{"formula": "HfSiO4", "sg": "I41/amd", "case": "+1.5% shear strain between [110] and [001]", "xc": "RS-DDH", "computed lowest direct bandgap [eV]": 8.412}
{"formula": "tetragonal HfZrGe2O8", "sg": "I-4m2", "case": "+3% biaxial (100) strain at constant perpendicular cell length", "xc": "MGGAC", "computed lowest direct bandgap [eV]": 4.958}
{"formula": "orthorhombic RbLiTa2O6", "sg": "Pmm2", "xc": "DFT (PBEsol)", "computed lowest direct bandgap [eV]": 2.250}
{"formula": "orthorhombic BiSbIn2O6", "sg": "Pmn21", "xc": "MS2", "computed lowest direct bandgap [eV]": 2.203}
{"formula": "monoclinic ordered Hf0.5Zr0.5S2", "sg": "P2/m", "case": "biaxially strained by -0.8% in the (001) plane", "xc": "vdW-DF-cx", "computed lowest direct bandgap [eV]": 1.001}
{"formula": "In4AlGaP4Sb2", "sg": "P1", "xc": "SCAN", "computed lowest direct bandgap [eV]": 0.336}
{"formula": "rhombohedral In3Ga2B2P7", "sg": "R3m", "xc": "HSE06 hybrid DFT", "computed lowest direct bandgap [eV]": 0.519}
{"formula": "Rb2Zn2AsSb", "sg": "P-6m2", "case": "on the lattice of K2Zn2AsSb", "xc": "PBE0", "computed lowest direct bandgap [eV]": 1.153}
{"formula": "tetragonal Hf3SnO8", "sg": "I-42m", "case": "biaxially strained by +1.2% in the (001) plane", "xc": "DD-RSH-CAM", "computed lowest direct bandgap [eV]": 6.546}
{"formula": "monoclinic AlYO3", "sg": "P21/m", "xc": "B3LYP", "computed lowest direct bandgap [eV]": 4.701}
{"formula": "YCuSnSe2S", "sg": "Cc", "case": "+2.4% biaxial strain in the (100) plane, other dimensions held", "xc": "B3LYP", "computed lowest direct bandgap [eV]": 2.625}
{"formula": "monoclinic ordered Cd0.4Zn0.6O", "sg": "Cm", "xc": "r2SCAN+rVV10", "computed lowest direct bandgap [eV]": 0.454, "lab value": "Cd0.4Zn0.6O (alloy, wurtzite, P63mc): optical gap = 2.95 eV (direct, electrodeposited polycrystalline film, optical transmission)"}
{"formula": "scheelite yttrium orthoniobate", "case": "uniaxial strain ∥ [001]: +1.5%, transverse dimensions constant", "xc": "HSE06 hybrid DFT", "computed lowest direct bandgap [eV]": 5.651, "lab value": "unstrained YNbO4 (C2/c): band gap = 4.4 eV (transmittance)"}
{"formula": "hexagonal LiBaAs", "sg": "P63/mmc", "xc": "DFT (PBEsol)", "computed lowest direct bandgap [eV]": 0.826}
{"formula": "InAlBP3", "sg": "Cm", "xc": "r2SCAN0", "computed lowest direct bandgap [eV]": 2.261}
{"formula": "tetragonal Rb2Cd2F4BrCl", "sg": "I4mm", "xc": "HSE06 hybrid DFT", "computed lowest direct bandgap [eV]": 4.634}